wurtzite BP
functional: r²SCAN
volume: 11.7 Å³ per atom
experimental value: BP (F-43m): volume = 11.68 Å³/atom (diffraction)